At the rev-vdW-DF2 level, HSbSe2 (C2/m, monoclinic) shows an atomic volume of 23.4 A^3/atom.

At the HSE12s+SOC level, Hg2Zn5Se7 (I-4m2, tetragonal) shows an atomic volume of 24.7 A^3/atom.

According to DFT (r2SCAN), Zn2OS (I-42d) has a unit-cell parameter a of 4.962 angstrom, a unit-cell parameter c of 9.922 angstrom, a density ρ of 4.862 g/cm3 and an average nearest-neighbor distance of 2.082 angstrom.

At the DFT (LDA) level, ZrSn3Se8 (Cm) (remark: doubtful: it includes the strain energy of another functional's geometry) shows an enthalpy of formation of -0.58 eV per atom.

At the DFT (PBEsol) level, NiAlSn (F-43m, cubic) shows a near-Fermi-level density of states (DOS, window half-width ≈ 0.2 eV) of 0.334 states/eV per atom, an average vF of 9.663 10⁵ m/s, a modulus of rigidity (Hill average) of 54.30 GPa, a Young's modulus E in the Hill approximation of 140.9 GPa, an elastic stiffness coefficient c11 of 188.7 GPa and an elastic stiffness coefficient c12 of 79.65 GPa.

According to PBEsol+DMFT, Ru7Al2 (P-3m1, trigonal) has a maximum dynamically screened moment of a d shell in the paramagnetic state of 0.902 μ_B, a maximum short-time (τ = 0) d-shell moment of 1.761 μ_B and a mass enhancement factor of 1.684.

According to SOGGA11, Rh4CuAl5 (P4/mmm) (+2.4% biaxial strain in the (001) plane, other dimensions held) (remark: doubtful) has a near-Fermi-level density of states (DOS, window half-width ≈ 0.2 eV) of 0.345 states/eV per atom.

At the DFT (PBEsol) level, Nb6Fe7 (R-3m, rhombohedral) shows a near-Fermi-level density of states (DOS, window half-width ≈ 0.4 eV) of 1.195 states/eV per atom, a spin polarization around the Fermi energy of -7.10 % and a maximum spin magnetic moment on a single atom of 1.257 μ_B.

According to optB88-vdW, BaCaTaNbO6 (F-43m, cubic) has an atomic volume of 13.6 A^3/atom.

At the DFT (LDA) level, PtAu (R-3m, rhombohedral) shows a near-Fermi-level density of states (DOS, window half-width ≈ 0.2 eV) of 0.600 states/eV per atom and an average vF of 6.432 10⁵ m/s.

At the hybrid DFT (HSE06) level, Sn4PbSe5 (I4/m) (+1.2% uniaxial strain along [100]) shows a theoretical band gap of 0.00 eV.

According to r²SCAN+rVV10, TiMnTe4 (C2/m, monoclinic) (ε_biax = -1.6% in the (100) plane) has a total magnetic moment per atom of 0.56 μ_B/atom.

According to rVV10, MnTaMoIr (P-43m, cubic) has a total magnetic moment per atom of 0.74 μ_B/atom.

At the BEEF-vdW level, Li2ZnGeS4 (Ama2, orthorhombic) (remark: doubtful: it includes the strain energy of another functional's geometry) shows an enthalpy of formation of -0.97 eV per atom.

According to CAM-B3LYP, Mn2GeCl6 (C2/m) (spins 90° spiral) has a maximum spin magnetic moment on a single atom of 4.528 μ_B.

According to r²SCAN-L, LaC2 (Fm-3m, cubic) has an atomic volume of 18.0 A^3/atom. Measurements on LaC2 (I4/mmm) find a volume of 16.95 Å³/atom (diffraction).

According to DFT (r2SCAN), BaSrCaFeO6 (P4_2/mmc, tetragonal) has an enthalpy of formation of -2.37 eV per atom.

At the optB88-vdW level, HfZrI4Cl2 (C2, monoclinic) (ε_biax = +2% in the (001) plane) shows an energy difference ΔE with respect to the unstrained lattice of 3.062 meV/atom and a mean biaxial stress (tension positive) of 0.679 GPa.

At the GLLB-SC level, Sn2PtS6 (C2/m, monoclinic) (remark: doubtful) shows a hole effective mass mh* harmonically averaged over directions of 0.888 m0.

According to r²SCAN+D3(BJ), C14H24Si2 (C2/m, monoclinic) (at p = 2 GPa) has an atomic volume of 8.4 A^3/atom. Measurements on C14H24Si2 (C2/m) at ambient pressure find a volume of 10.27 Å³/atom (173 K, diffraction).

According to optB88-vdW, Mn6NiBi2 (P-62m) (-3% biaxial strain in the (10-10) plane) has a theoretical band gap of 0.00 eV.

At the DFT (r2SCAN) level, MnCo6Ga6 (Immm) shows an enthalpy of formation of -0.17 eV per atom.

At the LAK level, BiCrBr6 (C2, monoclinic) shows an electron effective mass m* of 1.74 m0.

According to PET-MAD-S 1.6 (machine-learned potential), WMoRu5Ag (Amm2, orthorhombic) (ε_biax = +2.4% in the (001) plane) has an energy difference ΔE with respect to the unstrained lattice of 21.15 meV/atom and a mean biaxial stress (tension positive) of 9.781 GPa.